- Nb4Ni3 (P6/mmm): DFT-LDA average volume per atom 14.0 Å³ per atom
- Li3AsO4 (P-43n), -1.5% biaxial strain in the (001) plane: PET-OMAD-S (machine-learned potential) average volume per atom 10.1 Å³ per atom
- monoclinic chromium(II) diphosphate (C2/m, #12): DFT (PBEsol) average volume per atom 11.7 Å³ per atom; vs measured: Cr2P2O7 (C2/c): volume 11.83 Å³/atom (140 K, diffraction)
- rhombohedral Cd₅S₃SeTe (R3m, #160), under 2 GPa: r2SCAN meta-GGA average volume per atom 21.8 Å³ per atom
- triclinic TeSe₃O (P1, #1), uniaxial strain ∥ [010]: +3%: r2SCAN meta-GGA (remark: doubtful: the cells may differ in a second way, such as a distortion that only some of them made, so their differences needn't come from the stated change) average volume per atom 26.8 Å³ per atom
- FeTa2Ga2 (P4/mbm): PET-OMat-S (machine-learned potential) average volume per atom 15.4 Å³ per atom
- orthorhombic HfPd₃Si₅ (Imm2, #44): MACE-MPA-0 (machine-learned potential) average volume per atom 17.3 Å³ per atom
- hexagonal Hf₃TaAl₂C₂ (P6̄m2, #187): PET-OMAD-S (machine-learned potential) average volume per atom 15.7 Å³ per atom
- trigonal TiTaNb (P3m1, #156): DFT (PBEsol) average volume per atom 17.2 Å³ per atom
- orthorhombic Pd₅Ni₄ (Immm, #71), NSP calculation: r2SCAN meta-GGA average volume per atom 13.1 Å³ per atom
- orthorhombic titanium monotelluride (Cmcm, #63): DFT (PBEsol) average volume per atom 20.4 Å³ per atom; vs measured: TiTe (P63/mmc): volume 20.34 Å³/atom (diffraction)
- trigonal PdAu₂In (P3m1, #156): DFT (PBEsol) average volume per atom 17.5 Å³ per atom